DFT results

Ba3V2O8 (barium vanadium oxide) [R-3m, No. 166]
functional: hybrid DFT (HSE06)
average volume per atom: 15.9 Å^3/atom
measured: volume = 15.79 Å³/atom (diffraction)

Ru2As2TeSe [P-1, No. 2], at 2 GPa
functional: PET-MAD-S 1.6 (machine-learned potential)
average volume per atom: 18.7 Å^3/atom